r2SCAN+U gives AlCrO8W2 (P2/c) an average volume per atom of 10.3 Å^3/atom.

HSE06 hybrid DFT predicts that weberite-type O7Sm3Ta (Cmcm) has an average volume per atom of 14.0 Å^3/atom.

r2SCAN meta-GGA gives La2Cu2Ag (P4/mbm) an average volume per atom of 23.3 Å^3/atom.

HSEsol gives Cu12Nb3AsTe16 (I-43m) an average volume per atom of 26.3 Å^3/atom.

r2SCANh predicts that Ba24SnGe7O40 (I-4m2) has an average volume per atom of 17.4 Å^3/atom.

r2SCAN+rVV10 predicts that CuHg2AlTe4 (I-42m) has an average volume per atom of 30.6 Å^3/atom.

As measured, La4O12Ti3 (R-3) has a volume of 12.33 Å³/atom (diffraction). r2SCAN0 gives La4O12Ti3 (R-3) an average volume per atom of 12.1 Å^3/atom.

r2SCAN meta-GGA gives Hf4LaN6 (Cmcm) an average volume per atom of 12.9 Å^3/atom.

Measurements on Fe2O14P4Sr (P-1) find a volume of 12.15 Å³/atom (298 K, diffraction). r2SCAN+U+rVV10 gives Fe2O14P4Sr (P-1) an average volume per atom of 12.1 Å^3/atom.

HSE06 hybrid DFT gives C3N6Y2 (R-3c) an average volume per atom of 16.2 Å^3/atom.

r2SCAN+U gives Lu24Cu23SbO72 (P-1) an average volume per atom of 10.9 Å^3/atom.

HSE06+D3 predicts that SSb2Sn2Te4 (P-3m1) has an average volume per atom of 28.9 Å^3/atom.

r2SCAN meta-GGA predicts that CaGa4Ir4La (P4/mmm) has an average volume per atom of 18.5 Å^3/atom.

r2SCAN+rVV10 gives BaCu3Sb2 (C2/m) an average volume per atom of 21.9 Å^3/atom.

Experimentally, Ca2Co2O5 (Pbcm) has a volume of 11.94 Å³/atom (100 K, diffraction). r2SCAN+U predicts that brownmillerite Ca2Co2O5 (Pbcm) has an average volume per atom of 11.9 Å^3/atom.

r2SCAN meta-GGA gives Co15Ge16Mg16Pb (I-42m) an average volume per atom of 15.8 Å^3/atom.

r2SCAN+rVV10 predicts that GeSe4Zn2 (I-4) has an average volume per atom of 23.4 Å^3/atom.

r2SCAN meta-GGA predicts that Ir2La5Pt2 (Cmce) has an average volume per atom of 26.0 Å^3/atom.

r2SCAN meta-GGA predicts that Cs2Te5 (C2/m) has an average volume per atom of 43.7 Å^3/atom.

Experimentally, HgCdO2 (C2/m) has a volume of 15.04 Å³/atom (diffraction). HSE06 hybrid DFT predicts that HgCdO2 (R-3m) has an average volume per atom of 16.6 Å^3/atom.

r2SCAN meta-GGA gives Y2GeS (R-3m) an average volume per atom of 23.6 Å^3/atom.

r2SCAN meta-GGA gives N5Sc4Zr (Immm) an average volume per atom of 11.5 Å^3/atom.

r2SCAN meta-GGA predicts that Bi2Ge2Se5 (P-3m1) has an average volume per atom of 26.7 Å^3/atom.

r2SCAN meta-GGA gives B3BeTa4 (Amm2) an average volume per atom of 11.6 Å^3/atom.

r2SCAN meta-GGA predicts that Co2Cu3 (R-3m) has an average volume per atom of 11.3 Å^3/atom.

r2SCAN+rVV10 predicts that Sc2BiSe (P-6m2) has an average volume per atom of 23.9 Å^3/atom.

r2SCAN+rVV10 predicts that AgCdTe3Tl (Cm) has an average volume per atom of 34.6 Å^3/atom.

r2SCAN+U predicts that Cr4Sn3(BP3O12)(PO4)5 (Cm) has an average volume per atom of 11.9 Å^3/atom.

r2SCAN+U gives Sr12MgCo5Si12O42 (P1) an average volume per atom of 13.9 Å^3/atom.

r2SCAN meta-GGA gives AgBaH6Ir (F-43m) an average volume per atom of 12.3 Å^3/atom.

Experiment gives Ca2Nb2O7 (P21) a volume of 12.75 Å³/atom (diffraction). HSE06 hybrid DFT predicts that Ca2Nb2O7 (P21) has an average volume per atom of 12.7 Å^3/atom.

When Cu2KSe2 (Fmmm) is measured, the volume is 21.91 Å³/atom (diffraction). r2SCAN+rVV10 gives Cu2KSe2 (I4/mmm) an average volume per atom of 20.9 Å^3/atom.